Computed values

Nb6MnRh (Pm-3) by DFT-r2SCAN → logarithmic volume derivative of the magnetic moment 1.17, bulk modulus under hydrostatic loading 182 GPa
PdCoLa2C (P4/mmm) by DFT-r2SCAN → logarithmic volume derivative of the magnetic moment 2.69, bulk modulus under hydrostatic loading 92.2 GPa
Ti5VRu4 (P4/mmm) by DFT-r2SCAN → logarithmic volume derivative of the magnetic moment 2.25, bulk modulus under hydrostatic loading 196 GPa
Ga2TiZr (P4/mmm) by DFT-r2SCAN → logarithmic volume derivative of the magnetic moment 2.87, bulk modulus under hydrostatic loading 112 GPa
ScMnFeGe2 (I-4m2) by DFT-r2SCAN → logarithmic volume derivative of the magnetic moment 1.50, bulk modulus under hydrostatic loading 90.8 GPa
Co2Mg3Sc2 (Cmmm) by DFT-r2SCAN → logarithmic volume derivative of the magnetic moment 0.92, bulk modulus under hydrostatic loading 56.6 GPa
MnCu3Se2S2 (C2) by DFT-r2SCAN → logarithmic volume derivative of the magnetic moment 1.21, bulk modulus under hydrostatic loading 71.8 GPa
RhCoLaGe2 (I-4m2) by DFT-r2SCAN → logarithmic volume derivative of the magnetic moment 1.70, bulk modulus under hydrostatic loading 111 GPa
GaCo3Tb3 (Cmcm) by DFT-r2SCAN (remark: 4f moments left out) → logarithmic volume derivative of the magnetic moment 1.75, bulk modulus under hydrostatic loading 82.2 GPa
AlB2-type chromium diboride (P6/mmm) by DFT-r2SCAN → logarithmic volume derivative of the magnetic moment 2.05, bulk modulus under hydrostatic loading 222 GPa [expt.: bulk modulus 228 GPa]
Ca2MnPt4Ge3 (P-4m2) by DFT-r2SCAN → logarithmic volume derivative of the magnetic moment 0.53, bulk modulus under hydrostatic loading 107 GPa
NiCo2Sc3 (P4/mmm) by DFT-r2SCAN → logarithmic volume derivative of the magnetic moment 2.00, bulk modulus under hydrostatic loading 106 GPa